We ran HSE on a free-standing 2D crystal of SnSiS2Se2 and found that its calculated band-gap energy is 0.95 eV. We ran DFT-LDA on TaSi in P63/mmc, No. 194 (P = 4.5 GPa) and found that its cell volume per atom is 19.4 Å³ per atom. We ran GGA-PBE on Pt3IrGe2Si2 in Pm, No. 6 and found that its cell volume per atom is 15.8 Å³ per atom. When Ni is calculated with LAK, the cell volume per atom is 11.2 Å³ per atom. Experimentally, it has a volume of 10.94 Å³/atom (293 K, diffraction).